Simulation summary

With rev-vdW-DF2, we obtain for monoclinic Ta₂O₅ in C2/m a mean atomic volume of 13.7 Å^3/atom. Experiment gives Ta2O5 (Pmmm) a volume of 12.73 Å³/atom (diffraction).